* KTlMnF6 [No. 163]: HSE06 maximum magnitude of the atomic-sphere moment μ(Mn) 4.29 μB
* Ba2Ni(BO3)2 [R-3m]: HSE06 maximum magnitude of the atomic-sphere moment μ(Ni) 1.76 μB
* CaSnVO5 [No. 15]: HSE06 maximum magnitude of the atomic-sphere moment μ(V) 0.72 μB
* MgV2O4 [No. 1]: HSE06 maximum magnitude of the atomic-sphere moment μ(V) 1.54 μB; vs measured: MgV2O4 (tetragonally distorted spinel, I-4m2): ordered moment 0.47 μB (for V, neutron diffraction)
* AcNp2O8 [No. 12]: HSE06 maximum magnitude of the atomic-sphere moment μ(Np) 0.49 μB
* Na3Cr2MoO6 [C2/m]: HSE06 maximum magnitude of the atomic-sphere moment μ(Cr) 2.47 μB, maximum magnitude of the atomic-sphere moment μ(Mo) 1.67 μB
* CsRb2Cu2Cl6 [No. 12]: HSE06 maximum magnitude of the atomic-sphere moment μ(Cu) 0.36 μB
* CuFe(PO4)2 [No. 11]: HSE06 maximum magnitude of the atomic-sphere moment μ(Fe) 4.03 μB
* Sr4NiFe3O12 [No. 229]: HSE06 maximum magnitude of the atomic-sphere moment μ(Fe) 3.33 μB, maximum magnitude of the atomic-sphere moment μ(Ni) 1.26 μB
* CrOBr2 [No. 71]: HSE06 maximum magnitude of the atomic-sphere moment μ(Cr) 1.94 μB, maximum magnitude of the atomic-sphere moment μ(O) 0.34 μB
* C14H8CuN8 [No. 9]: HSE06 maximum magnitude of the atomic-sphere moment μ(Cu) 0.75 μB
* NaLiTcO4 [No. 63]: HSE06 maximum magnitude of the atomic-sphere moment μ(Tc) 0.43 μB, maximum magnitude of the atomic-sphere moment μ(O) 0.10 μB
* CsIrO4 [I41/a]: HSE06 maximum magnitude of the atomic-sphere moment μ(Ir) 0.59 μB, maximum magnitude of the atomic-sphere moment μ(O) 0.24 μB
* Ag2ZnAuCl6 [No. 1]: HSE06 maximum magnitude of the atomic-sphere moment μ(Au) 0.46 μB, maximum magnitude of the atomic-sphere moment μ(Cl) 0.13 μB
* VOBr2 [No. 71]: HSE06 maximum magnitude of the atomic-sphere moment μ(V) 0.83 μB, maximum magnitude of the atomic-sphere moment μ(O) 0.11 μB
* NaFeTc2O8 [C2/m]: HSE06 maximum magnitude of the atomic-sphere moment μ(Fe) 3.48 μB, maximum magnitude of the atomic-sphere moment μ(Tc) 0.20 μB
* Na3TiV3O8 [C2/m]: HSE06 maximum magnitude of the atomic-sphere moment μ(V) 1.53 μB
* CsMoCl6 [No. 160]: HSE06 maximum magnitude of the atomic-sphere moment μ(Mo) 0.70 μB
* La2MgMnO6 [No. 148]: HSE06 maximum magnitude of the atomic-sphere moment μ(Mn) 2.59 μB
* CaMnB2O5 [No. 14]: HSE06 maximum magnitude of the atomic-sphere moment μ(Mn) 4.26 μB
* TiPtSi [No. 189]: HSE06 maximum magnitude of the atomic-sphere moment μ(Ti) 0.28 μB
* Mg6CoO8 [No. 225]: HSE06 maximum magnitude of the atomic-sphere moment μ(Co) 1.06 μB
* Sr3CrNb2O9 [P-3m1]: HSE06 maximum magnitude of the atomic-sphere moment μ(Cr) 2.32 μB, maximum magnitude of the atomic-sphere moment μ(Nb) 0.20 μB
* Y2MgVO6 [C2/m]: HSE06 maximum magnitude of the atomic-sphere moment μ(V) 0.78 μB
* C22H32Cl2Cu2N6O10 [No. 2]: HSE06 maximum magnitude of the atomic-sphere moment μ(Cu) 0.68 μB
* Li2NiBr4 [Cmmm]: HSE06 maximum magnitude of the atomic-sphere moment μ(Ni) 1.66 μB
* KGeF6 [R-3m]: HSE06 maximum magnitude of the atomic-sphere moment μ(F) 0.16 μB
* Ba3Ti2TaO9 [P-3m1]: HSE06 maximum magnitude of the atomic-sphere moment μ(Ti) 0.49 μB
* Sr2NdCu2NbO8 [No. 140]: HSE06 (remark: 4f moments left out) maximum magnitude of the atomic-sphere moment μ(Cu) 0.68 μB
* Na2NbReO6 [P21/c]: HSE06 maximum magnitude of the atomic-sphere moment μ(Re) 0.76 μB
* Na2AgTiF8 [No. 65]: HSE06 maximum magnitude of the atomic-sphere moment μ(Ag) 0.57 μB, maximum magnitude of the atomic-sphere moment μ(F) 0.12 μB
* RaV2O5 [No. 59]: HSE06 maximum magnitude of the atomic-sphere moment μ(V) 0.71 μB